r²SCAN gives a neutral Sn interstitial in SnGe in P3m1 (36-atom cell) (remark: doubtful: the cell, or its vacuum, may be too small for this result) a density of states within about 0.4 eV of the Fermi energy of 0.239 states/eV per atom. vdW-DF predicts that Ni substituting for Pt (next to 6 Pt and 6 Rh) in Rh2Pt7 in P-31m (1 in 21) (remark: doubtful: it includes the strain energy of another functional's geometry) has an energy of substitution of -0.30 eV. HSE12 gives the GaMgAs (1 0 0) surface in C2, #5 (11.1 Å thick film) a calculated Eg of 0.59 eV. PET-MAD-S 1.6+D3(BJ) (machine-learned potential) gives Ga3InBP5 in R3m, #160 a bulk elastic modulus of 89 GPa. HSE predicts that a thin (100)-oriented layer of MgBaAsF (thickness ≈ 11 Å, indices referred to the ordered cell, Bi substituted for the outermost As) has an E_vac − E_CBM of 2.56 eV. N12 gives H substituting for O in AuOCl in R-3 (1 in 12) a cell spin magnetic moment of 1 μ_B and a maximum local spin moment of 0.219 μ_B. r²SCAN gives the RhLiRb2H6 (11-20) surface in P-3m1, #164 (8.9 Å thick film) an E_vac − E_CBM of 1.65 eV. r²SCAN gives CaZrV2O8 in I-4m2 an average volume per atom of 12.6 Å³/atom. rVV10 gives ReW4S9Te in Cm, #8 a magnetic moment of 0.05 μB per atom. GGA-PBEsol predicts that the Ga3AuHf3 (1 0 0) surface in C2/m, #12 (9.6 Å thick film) has a surface energy per unit area of 1.84 J m-2. HSE gives ordered Ba0.5Ca0.5S in P6_3/mmc, #194 a calculated minimum direct energy gap of 3.667 eV. PET-OMAD-S (machine-learned potential) predicts that Mo2V in P2_1/m, #11 has a formation energy of -0.08 eV/atom. optB88-vdW gives the CrB-type YGe (1 1 0) surface (11.8 Å thick film) (remark: doubtful: it includes the strain energy of another functional's geometry) a surface energy per unit area of 1.64 J m-2. HSE gives InCdCsP2 in C2/m, #12 a calculated minimum direct energy gap of 1.257 eV. As measured, LaNbO4 (C2/c) has an optical gap of 4.35 eV (from a fit that allows for excitons, at an unstated temperature, by diffuse reflectance, on a powder). SCAN+rVV10 gives the lanthanum orthoniobate (0 1 0) surface in Cmc2_1, #36 (14.6 Å thick film) a calculated minimum direct energy gap of 3.566 eV. SOGGA predicts that substitutional calcium in alpha-elemental tin (1 out of 32) has an energy of substitution of 1.12 eV. r²SCAN gives the Nb2Zr2C3 (0 0 1) surface in C2/m, #12 (10.7 Å thick film) an electron work function of 3.59 eV. PBEsol+D3(BJ) gives a neutral Se vacancy (site 3 of 6) in In7GaTe2Se6 in Pm (32-atom cell, from the pure elements) (remark: doubtful: it includes the strain energy of another functional's geometry) a defect formation enthalpy ΔHf of 2.76 eV. HISS gives MoTiW2Si4 in Pmm2, #25 a density of states within about 0.4 eV of the Fermi energy of 0.321 states/eV per atom. SevenNet-0 (machine-learned potential) predicts that a neutral titanium vacancy (4-fold site) in Ti6GeSi2 in P31m, #157 (vs. pure elements, 54 atoms/cell) has a defect formation enthalpy ΔHf of 1.62 eV. LDA gives the AuPd3 (1 0 0) surface in I4/mmm, #139 (7.9 Å thick film) an electron work function of 5.66 eV. BEEF-vdW gives AlGa4BAs4Sb2 in Cm, #8 an average volume per atom of 24.1 Å³/atom. rVV10 gives an isolated sheet of ordered Zr0.75Ti0.25Te2 in R-3m, #166 (N = 3 layers) (remark: doubtful) a density of states within about 0.2 eV of the Fermi energy of 0.300 states/eV per atom. Measurements on ZnS0.5Te0.5 (alloy) find a band gap of 2.36 eV. r²SCAN predicts that ordered ZnS0.5Te0.5 in I-42d, #122 has a calculated Eg of 2.07 eV.